DFT-PBEsol gives S1 Se2 Te1 Zn4 [No. 121] a mean atomic volume of 23 Å³/atom.
PET-OMat-S (machine-learned potential) gives Ga1 Nb1 Ru3 Ti1 [No. 38] (+1.5% strain applied along the [001] axis) a mean atomic volume of 15 Å³/atom.
PET-OMat-S (machine-learned potential) predicts that Mo6 Nb1 Ta1 Ti4 [No. 8] has a mean atomic volume of 16 Å³/atom.
SCAN0 predicts that Ag1 In1 Se4 Zn2 [No. 121] has a mean atomic volume of 25 Å³/atom.
DFT-HSE06 predicts that Ti2Fe [Cmcm] has a mean atomic volume of 14 Å³/atom.
DFT-r2SCAN predicts that In1 Mn1 O3 [No. 194] (pressure: 3 GPa) has a mean atomic volume of 11 Å³/atom.
r2SCAN+D3(BJ)-ATM predicts that Cu1 S1 [No. 186] (-2.4% equibiaxial strain in (0001)) has a mean atomic volume of 17 Å³/atom. In the lab, unstrained Cu1 S1 (P63/mmc) shows a volume of 16.82 Å³/atom (55 K, diffraction).
DFT-PBEsol gives Nd2 O3 [No. 12] a mean atomic volume of 15 Å³/atom. In the lab, Nd2 O3 (P321) shows a volume of 15.35 Å³/atom (diffraction).
DFT-PBEsol predicts that F4 La2 S2 Sr1 [No. 139] has a mean atomic volume of 18 Å³/atom.
DFT-r2SCAN gives Mg2 S4 Th1 [No. 65] a mean atomic volume of 23 Å³/atom.
DFT-r2SCAN predicts that ScAl3N4 [P3m1] (-1% biaxial strain in the (0001) plane) has a mean atomic volume of 11 Å³/atom.
DFT-r2SCAN gives Cd2 S1 Te1 [No. 115] (+3.6% strain applied along the [100] axis) a mean atomic volume of 30 Å³/atom.
PET-OMat-S+D3(BJ) (machine-learned potential) predicts that Mg3ZnO4 [Pm-3m] (at 5 GPa) has a mean atomic volume of 9 Å³/atom.
PET-OMat-S (machine-learned potential) predicts that I1 K1 O3 [No. 173] has a mean atomic volume of 26 Å³/atom. As measured, I1 K1 O3 (P1) has a volume of 17.78 Å³/atom (diffraction).
PET-OMAD-S (machine-learned potential) predicts that As1 Ba1 [No. 187] has a mean atomic volume of 35 Å³/atom.
DFT-PBEsol gives AlB2-type CrB2 a mean atomic volume of 7 Å³/atom. Measurements on it find a volume of 7.82 Å³/atom (diffraction).